Calculated properties

GAM gives Ga2AlAs2P (space group P3m1) an effective mass of electrons of 0.10 m₀.
PBEsol gives Zr₄Ir₄FeCoNi₂Al₄ (space group #121) a calculated band-gap energy of 0.0 eV.
HSE06 predicts that corundum-type Mg4Ta2O9 (space group P-3c1) (+1.5% biaxial strain in the (0001) plane) has a strain perpendicular to the (0001) plane of -0.849 %.
PET-OMat-S (machine-learned potential) gives Sr₆FeCoC₈ (space group #2) a formation enthalpy of 0.0 eV atom⁻¹.
PBEsol predicts that Au₂HgSiSeTe₃ (space group #1) has a ρ_calc of 7.862 g/cm3, a mean nearest-neighbor separation of 2.535 Å, an a-axis lattice constant of 7.019 Å, a unit-cell edge length b of 7.163 Å, a c of 9.295 Å and an average distance from the Au site to the atoms in its nearest-neighbour shell of 2.753 Å.
HSE06 predicts that MnFe₅In₄ (space group #123) has a calculated band-gap energy of 0.0 eV.
PET-OMat-S (machine-learned potential) gives CrMnSb₂O₈ (space group #65) an average volume per atom of 12 Å3/atom.
BEEF-vdW predicts that FrKLiAuTe₂ (space group #156) has a formation enthalpy of -0.9 eV atom⁻¹.
HISS gives ScCsSe₂ (space group #166) a calculated band-gap energy of 2.6 eV.
HSE06 predicts that Pb₃H₄Br₂ (space group #164) has a formation enthalpy of 0.0 eV atom⁻¹.
rVV10 predicts that HfMoZr₄N₆ (space group #6) (uniaxial [001] strain of +2.4%) has a density of states within about 0.4 eV of the Fermi energy of 0.336 states/eV per atom.
MS-B86bl gives YRuPO (space group #129) a calculated band-gap energy of 0.0 eV.
GLLB-SC predicts that Rb₂LiAuH₆ (space group #139) (uniaxial [100] strain of +1%) (remark: doubtful) has an orientationally averaged effective hole mass (harmonic average) of 1.204 m₀.
LDA gives WCo₃Al₂ (space group #123) a density of states within about 0.2 eV of the Fermi energy of 0.452 states/eV per atom.
PBEsol predicts that ordered Si₀.₅Sn₀.₅ (space group #216) (+0.75% biaxial strain parallel to (111)) has an average volume per atom of 27 Å3/atom.
r2SCAN+rVV10 gives NiO (space group #225) (remark: doubtful) an average volume per atom of 9 Å3/atom. When it is measured, the volume is 9.12 Å³/atom (diffraction).